MoCr2Sn6 (space group C222); DFT-PBE; magnetic moment 0.57 μB/atom
TiCrN2 (space group Imma); DFT (LDA); magnetic moment 0.50 μB/atom
MnTi2ZrO6 (space group R3); DFT (LDA) (remark: doubtful); magnetic moment 0.30 μB/atom
antiperovskite Mn3GaC (space group Pm-3m); DFT-r2SCAN; magnetic moment 1.94 μB/atom [observed: saturation moment per atom = 0.6622 μB (powder, in a saturating field, 4.2 K, high-field magnetisation)]
Mn2FeSi (space group Fm-3m); DFT (LDA) (remark: not the ground state); magnetic moment 0.54 μB/atom
LaGdV2O6 (space group P4/mmm); DFT-HSE06 (remark: not the ground state; doubtful); magnetic moment 1.10 μB/atom
tetragonal Sr3Ru2O7, uniaxial strain ε = -2.4% along [001]; DFT-PBEsol; magnetic moment 0.32 μB/atom
Fe2CoNi (space group Pmmm), (100) biaxial strain, ε = +2%; DFT-PBEsol; magnetic moment 1.81 μB/atom
Fe7Pt4Ni3 (space group Pm); DFT-PBE; magnetic moment 1.64 μB/atom
Li3Ni3TeO8 (space group R-3m), -2.4% biaxial strain in the (0001) plane; DFT-PBEsol; magnetic moment 0.33 μB/atom
KCoHf2F11 (space group C2/m); DFT-r2SCAN; magnetic moment 0.20 μB/atom
CrTaN2 (space group P4/mmm); DFT-r2SCAN; magnetic moment 0.69 μB/atom
Sr2VPtO6 (space group P4/mmm); LAK; magnetic moment 0.05 μB/atom
WReS4 (space group P-6m2), P = 1 GPa; DFT-PBE; magnetic moment 0.10 μB/atom
Ba3Co4Pt4 (space group Cmcm); DFT-PBE; magnetic moment 0.66 μB/atom
Co5PdO8 (space group R-3m); PBE+U; magnetic moment 0.07 μB/atom
MgCrO2 (space group R-3m); DFT-r2SCAN (remark: not the ground state); magnetic moment 0.97 μB/atom
Co (space group Fm-3m); DFT-PBEsol; magnetic moment 1.62 μB/atom [observed: saturation moment per atom = 1.7 μB (close-packed cubic)]
LuVO3 (space group Imma); DFT-PBEsol; magnetic moment 0.40 μB/atom
Ni3TeO6 (space group R3), FM; DFT-PBE; magnetic moment 0.60 μB/atom
ordered Mn3Al0.5In0.5 (space group Pm-3); DFT-PBE; magnetic moment 0.48 μB/atom
Nb2MoVO8 (space group Pm), uniaxial strain ε = -2% along [100]; BLYP; magnetic moment 0.15 μB/atom
Mn2FeCo (space group Pmmm); DFT (LDA); magnetic moment 1.53 μB/atom
GdGa2AlO6 (space group R3); DFT-HSE06; magnetic moment 0.70 μB/atom
CrTaTe4 (space group Cmmm); DFT-PBE; magnetic moment 0.46 μB/atom
TiCrCN (space group R3m); r²SCAN+rVV10 (remark: not the ground state); magnetic moment 0.62 μB/atom
Cs2Mn3N2Se (space group P6/mmm); DFT (LDA) (remark: not the ground state); magnetic moment 1.67 μB/atom
Mn2HfSnO6 (space group R3); LDA+U; magnetic moment 0.00 μB/atom
alpha-TeVO4, uniaxial strain ε = +1.5% along [100]; DFT-PBE; magnetic moment 0.17 μB/atom
NiO (space group Fm-3m); RPBE (remark: not the ground state); magnetic moment 0.95 μB/atom
CoNi3Cu8 (space group Pm-3m), (110) biaxial strain, ε = -1.2%; DFT-PBE; magnetic moment 0.14 μB/atom
LuScMn2O6 (space group P-3m1); DFT-PBE; magnetic moment 0.77 μB/atom